First-principles data

orthorhombic Sr2CoO3H (No. 71) | PBEsol | longitudinal speed of sound in a polycrystal: 6.325 km/s | transverse speed of sound in a polycrystal: 3.653 km/s | elastic Debye temperature: 530.0 K
Cd3HgTe4 (Pmm2) | r2SCAN | volume: 35.3 Å³ per atom
tetragonal PbCoS2 (No. 129), collinear AFM, moments changing sign from one (110) plane to the next | PBEsol (remark: doubtful) | net magnetic moment: 0.00 μB per atom
tetragonal Sb (No. 123) | MS1 | volume: 29.0 Å³ per atom [expt.: Sb (R-3m): volume 29.99 Å³/atom (78 K, diffraction)]
bixbyite Ni2O3 | PBEsol (remark: doubtful) | volume: 9.0 Å³ per atom
tetragonal Hg3S2Se (No. 119) | HSE06 (remark: doubtful: it includes the strain energy of another functional's geometry) | energy relative to the P-4m2 order with 22% unlike pairs: 0.669 meV/atom
tetragonal Pb2HfTiO6 (No. 123), P4/mmm-ordered, unlike-pair fraction 67% | PET-MAD-S 1.6 (machine-learned potential) | energy relative to the Fm-3m order: 11.43 meV/atom
Mg3Sn2ZnO6 (P4mm), at 4.5 GPa | HSE06+D3 | lattice constant a: 3.829 Å | lattice constant c: 11.46 Å | density: 4.661 g/cm³ | mean distance to the nearest neighbour: 2.006 Å | shortest distance from O to its first shell of neighbours: 1.919 Å | longest distance from O to its first shell of neighbours: 2.185 Å